{"formula": "ordered Ge1.5Sn1.5N4", "sg": "C2", "xc": "PBEsol", "average distance from the Sn site to its 4 nearest neighbors [Å]": 2.042}
{"formula": "MgZnO2", "sg": "Pmc21", "xc": "WC", "polycrystalline shear modulus in the Voigt-Reuss-Hill approximation [GPa]": 39.09, "Hill Young's modulus EH [GPa]": 107.1, "Poisson's ratio (Hill)": 0.370, "longitudinal wave velocity of the polycrystalline aggregate [km/s]": 6.693, "transverse wave speed cT in a polycrystalline solid [km/s]": 3.043}
{"formula": "Mg2Al5", "sg": "I4/mmm", "xc": "PBEsol", "DOS near EF (about ±0.2 eV) [states/eV per atom]": 0.393}
{"formula": "Mg2SnGeO4", "sg": "Cm", "case": "-1% uniaxial strain along [100]", "xc": "rev-vdW-DF2", "remark": "doubtful: the result may have an error that comes from the set-up or the analysis", "CBM effective mass [m₀]": 1.77}
{"formula": "Mo2SSe3", "case": "sheet, +3% uniaxial strain along a shortest lattice vector", "xc": "PBE", "remark": "doubtful", "valence band maximum below the vacuum level [eV]": 5.3}
{"formula": "NbWHf2O8", "sg": "Cm", "xc": "LDA", "remark": "doubtful: it includes the strain energy of another functional's geometry", "ΔHf [eV atom⁻¹]": -3.1}
{"formula": "Ba2ZrTiO6", "sg": "Fm-3m", "case": "+1.6% biaxial strain parallel to (110), zero out-of-plane strain", "xc": "HSE06", "computed Eg^dir [eV]": 3.756}
{"formula": "GeSi2N4", "sg": "Pm", "case": "+1.6% uniaxial strain parallel to [100]", "xc": "PET-MAD-S 1.6 (machine-learned potential)", "mean atomic volume [Å³ per atom]": 11}
{"formula": "WNbC2", "sg": "P4/mmm", "xc": "PBEsol", "ΔHf [eV atom⁻¹]": -0.2}
{"formula": "RuRhCo6", "sg": "Pmm2", "xc": "r²SCAN", "net spin moment [μ_B/atom]": 1.4}
{"formula": "purple plague (AuAl2)", "sg": "Fm-3m", "observed": "volume 18.00 Å³/atom (diffraction)", "xc": "optB88-vdW", "mean atomic volume [Å³ per atom]": 19}
{"formula": "wurtzite InSb", "sg": "P63mc", "observed": "InSb (F-43m): formation enthalpy -30.5 kJ/mol", "xc": "r²SCAN", "remark": "doubtful: it includes the strain energy of another functional's geometry", "ΔHf [eV atom⁻¹]": -0.2}
{"formula": "MnFe3Pt4", "sg": "I4/mmm", "xc": "PET-OMat-S (machine-learned potential)", "remark": "not the ground state", "min. optical phonon freq. at Γ (imag. as negative) [1/cm]": 67.36}
{"formula": "LiLa2RuO6", "sg": "P2_1/c", "case": "(010)-plane biaxial strain: -2.25%", "observed": "unstrained LiLa2RuO6 (P21/c): ordered moment 2.2 μB (powder, for Ru, neutron diffraction)", "xc": "PW91", "largest local spin magnetic moment μ_spin [Bohr magnetons]": 1.689}
{"formula": "zinc blende indium arsenide", "case": "(110)-plane biaxial strain: +1.5%", "observed": "unstrained InAs (F-43m): highest zone-centre phonon 215 cm⁻¹ (polycrystal, far-infrared reflectivity)", "xc": "r²SCAN", "remark": "without LO-TO splitting", "maximum zone-center phonon frequency (no LO-TO splitting) [1/cm]": 205}
{"formula": "ordered HgSe0.4Te0.6", "sg": "Cm", "case": "same cell size and shape as Cd5Se2Te3", "xc": "PBE", "⟨dNN⟩ [Å]": 2.746, "average distance from the Hg site to its 4 nearest neighbors [Å]": 2.795}
{"formula": "ordered Mg0.5Zn0.5Te", "sg": "R3m", "case": "-1% uniaxial strain parallel to [11-20]", "xc": "HSE06@PBE", "computed Eg^dir [eV]": 2.152}
{"formula": "Fe2Sn", "sg": "Cmmm", "xc": "PBE", "DOS near EF (about ±0.4 eV) [states/eV per atom]": 0.942, "largest local spin magnetic moment μ_spin [Bohr magnetons]": 2.100}
{"formula": "Ga2AlN3", "sg": "P6_3mc", "observed": "Ga2AlN3 (alloy, P63mc): band gap 4.09 eV (film, photoluminescence peak)", "xc": "GW (G0W0@PBEsol)", "computed Eg^dir [eV]": 3.884}
{"formula": "Pt2Si3", "sg": "P6_3/mmc", "case": "(0001)-plane biaxial strain: +0.8%", "xc": "PBE", "mean atomic volume [Å³ per atom]": 16}
{"formula": "Sr2NbSnO6", "sg": "P4/mmm", "xc": "MACE-MPA-0 (machine-learned potential)", "elastic stiffness constant C44 [GPa]": 54.70}
{"formula": "Li7TaO6", "sg": "R3", "case": "(0001)-plane biaxial strain: +1%", "xc": "PBE", "remark": "doubtful", "CBM effective mass [m₀]": 2.56}
{"formula": "rhombohedral Sb", "sg": "R-3m", "case": "-1.2% biaxial strain in the (0001) plane", "observed": "unstrained Sb (R-3m): volume 29.99 Å³/atom (78 K, diffraction)", "xc": "PBE+D3", "mean atomic volume [Å³ per atom]": 31}
{"formula": "ordered Cd1.5Zn1.5P2", "sg": "P-42m", "xc": "PET-OMat-S (machine-learned potential)", "ΔHf [eV atom⁻¹]": 0.1}
{"formula": "Ga4AsN3", "sg": "P-43m", "xc": "PBE", "mean atomic volume [Å³ per atom]": 15}
{"formula": "BiNbSi2", "sg": "P6_3mc", "xc": "WC", "remark": "doubtful: it includes the strain energy of another functional's geometry", "ΔHf [eV atom⁻¹]": 0.7}
{"formula": "ordered Ge0.25Si0.75O2", "sg": "P-4", "case": "(001)-plane biaxial strain: +1%", "xc": "r²SCAN", "mean atomic volume [Å³ per atom]": 15}
{"formula": "GeSi3C3Sn", "sg": "Cm", "xc": "r²SCAN", "DOS near EF (about ±0.2 eV) [states/eV per atom]": 0.063}
{"formula": "Cu3CTe", "sg": "Pmmm", "xc": "PBE", "mean atomic volume [Å³ per atom]": 16}
{"formula": "Li3Ti8O16", "sg": "P-4m2", "case": "+1.5% uniaxial strain parallel to [001]", "xc": "PBEsol", "unit-cell parameter a [Å]": 5.880, "c lattice constant [Å]": 8.478, "mass density [g/cm^3]": 3.737, "⟨dNN⟩ [Å]": 1.968, "minimum first-shell distance around Ti [Å]": 1.943, "largest Ti–ligand distance in the first coordination shell [Å]": 2.022}
{"formula": "L11 PtCu", "sg": "R-3m", "case": "+1% uniaxial strain parallel to [0001]", "xc": "PBE", "DOS near EF (about ±0.2 eV) [states/eV per atom]": 0.431, "average band velocity magnitude at EF [10⁵ m/s]": 7.404, "total energy per atom referenced to zero strain [meV per atom]": 0.845, "uniaxial tensile stress (negative in compression) [GPa]": 2.343}
{"formula": "GeSiO4", "sg": "P2", "xc": "PBEsol", "ΔHf [eV atom⁻¹]": -2.2}